Calculated properties

1. LiSe₃Ta (space group R3c): PBEsol effective mass of electrons 0.34 m₀
2. 2H-Si, [11-20]–[0001] shear strain: +2.25%: mBJ (remark: doubtful) effective mass of electrons 0.30 m₀; vs experimental value: unstrained Si (Fd-3m): electron mass 0.26 mₑ (a conductivity mass)